Simulation summary

* SiO2 (Ama2): HSE lattice constant a 8.370 Å, lattice constant b 8.864 Å, lattice constant c 5.053 Å, density 2.129 g/cm³, mean distance to the nearest neighbour 1.608 Å, shortest distance from O to its first shell of neighbours 1.608 Å; vs observed: SiO2 (hexagonal): density 2.65 g/cm³ (298 K)
* trigonal Ge<sub>4</sub>Si<sub>7</sub>C (No. 156), (0001) biaxial strain, ε = -1.5%: r²SCAN lattice constant a 3.733 Å, lattice constant c 18.76 Å, density 3.661 g/cm³, mean distance to the nearest neighbour 2.265 Å, shortest distance from C to its first shell of neighbours 2.017 Å, longest distance from C to its first shell of neighbours 2.222 Å
* InGaSSe (Pmn21), +2% biaxial strain in the (001) plane: r²SCAN lattice constant a 3.942 Å, lattice constant b 4.993 Å, lattice constant c 10.26 Å, density 4.862 g/cm³, mean distance to the nearest neighbour 2.446 Å, shortest distance from S to its first shell of neighbours 2.403 Å
* tetragonal pentaniobium trisilicide (No. 140): r²SCAN lattice constant a 6.586 Å, lattice constant c 11.88 Å, density 7.073 g/cm³, mean distance to the nearest neighbour 2.565 Å, shortest distance from Si to its first shell of neighbours 2.396 Å, longest distance from Si to its first shell of neighbours 2.971 Å; vs observed: a = 10.01, c = 5.07 Å (β, tetragonal), density 7.16 g/cm³
* C4H8N2OS (P21/c), at 4 GPa: r2SCAN+D3(BJ) lattice constant a 3.667 Å, lattice constant b 15.26 Å, lattice constant c 9.236 Å, density 1.752 g/cm³, mean distance to the nearest neighbour 1.135 Å, shortest distance from H to its first shell of neighbours 1.009 Å; vs observed: C4H8N2OS (P21/c): a = 5.079, b = 14.342 Å (single crystal, 298 K, single-crystal X-ray diffraction, on the paper's own axes)
* tetragonal Fe<sub>4</sub>IrCoGe<sub>2</sub> (No. 115): GGA-PBEsol lattice constant a 4.030 Å, lattice constant c 5.837 Å, density 10.86 g/cm³, mean distance to the nearest neighbour 2.464 Å
* Nb2Mo2AgCu3 (P4mm), +1.6% biaxial strain in the (001) plane: r²SCAN lattice constant a 3.323 Å, lattice constant c 11.26 Å, density 9.033 g/cm³, mean distance to the nearest neighbour 2.657 Å, shortest distance from Mo to its first shell of neighbours 2.602 Å, longest distance from Mo to its first shell of neighbours 3.323 Å
* trigonal AlSiO<sub>3</sub> (No. 162), (0001) biaxial strain, ε = +0.5%: HSE lattice constant a 4.733 Å, lattice constant c 5.569 Å, density 3.168 g/cm³, mean distance to the nearest neighbour 1.710 Å, shortest distance from O to its first shell of neighbours 1.663 Å, longest distance from O to its first shell of neighbours 1.663 Å
* monoclinic CuBSSe (No. 9), (100) biaxial strain, ε = +1.6%: HSE lattice constant a 7.328 Å, lattice constant b 7.444 Å, lattice constant c 5.910 Å, density 4.858 g/cm³, mean distance to the nearest neighbour 2.074 Å, shortest distance from Se to its first shell of neighbours 2.079 Å
* monoclinic FeIr<sub>4</sub> (No. 12), (001) biaxial strain, ε = -1%: GGA-PBEsol lattice constant a 8.356 Å, lattice constant b 3.751 Å, lattice constant c 5.945 Å, density 20.54 g/cm³, mean distance to the nearest neighbour 2.633 Å, shortest distance from Fe to its first shell of neighbours 2.635 Å
* monoclinic Nb<sub>6</sub>Cr (No. 12), (010) biaxial strain, ε = +3%: r²SCAN lattice constant a 10.54 Å, lattice constant b 3.126 Å, lattice constant c 7.527 Å, density 8.264 g/cm³, mean distance to the nearest neighbour 2.747 Å, shortest distance from Nb to its first shell of neighbours 2.703 Å
* monoclinic C<sub>6</sub>H<sub>8</sub>N<sub>2</sub>O<sub>2</sub> (No. 14), (010) biaxial strain, ε = +1%: HSE06+D3 lattice constant a 4.131 Å, lattice constant b 8.837 Å, lattice constant c 8.872 Å, density 1.474 g/cm³, mean distance to the nearest neighbour 1.162 Å, shortest distance from O to its first shell of neighbours 1.286 Å; vs observed: C6H8N2O2 (P21/c): a = 3.997, b = 8.918, c = 8.925 Å (single crystal, 173 K, single-crystal X-ray diffraction, on the paper's own axes)
* orthorhombic Co<sub>4</sub>PtFe (No. 25): GGA-PBEsol lattice constant a 2.569 Å, lattice constant b 3.480 Å, lattice constant c 7.682 Å, density 11.77 g/cm³, mean distance to the nearest neighbour 2.423 Å
* tetragonal CaCu<sub>6</sub>As<sub>2</sub> (No. 123): r²SCAN lattice constant a 4.022 Å, lattice constant c 8.492 Å, density 6.904 g/cm³, mean distance to the nearest neighbour 2.509 Å, shortest distance from As to its first shell of neighbours 2.400 Å, longest distance from As to its first shell of neighbours 2.400 Å
* tetragonal Nb<sub>6</sub>MoPd (No. 139), (110) biaxial strain, ε = -1%: r²SCAN lattice constant a 4.599 Å, lattice constant c 12.97 Å, density 9.204 g/cm³, mean distance to the nearest neighbour 2.803 Å, shortest distance from Pd to its first shell of neighbours 2.803 Å, longest distance from Pd to its first shell of neighbours 2.803 Å
* Cs2PdF3I (Amm2): HSE lattice constant a 4.226 Å, lattice constant b 11.12 Å, lattice constant c 8.265 Å, density 4.755 g/cm³, mean distance to the nearest neighbour 2.376 Å